Computed values

Ga$_{2}$Al$_{2}$AsP$_{3}$ in Fmm2, #42; rSCAN; mean electron effective mass: 0.37 m_e
Ti4S7Se in R3m; PET-OMAD-S (machine-learned potential) (remark: without LO-TO splitting); highest zone-center phonon frequency: 364 cm-1
CoRu in Cmcm, #63; PET-OMat-S (machine-learned potential) (remark: without LO-TO splitting); highest zone-center phonon frequency: 329 cm-1
LuAl3O6 in R3; PBE+D3; hole mass (harmonic mean over directions): 2.304 m_e
In$_{4}$Te$_{2}$SeS, free-standing 2D crystal; DFT (LDA) (remark: doubtful); electron affinity: 4.7 eV
Ge2N2O in Cmc21, -1.2% uniaxial strain along [001]; PET-OMat-S (machine-learned potential); volume: 14 Å³/atom; vs expt.: unstrained Ge2N2O (Cmc21): volume 13.68 Å³/atom (diffraction)
TiSiO4 in Cmmm, +1.6% uniaxial strain along [100]; DFT-PBE; volume: 9 Å³/atom
Sn$_{3}$SiC$_{4}$ in P$\bar{4}$3m, #215, (001) in-plane biaxial strain of +1.5%; GW (G0W0@PBEsol); calculated smallest direct gap: 2.091 eV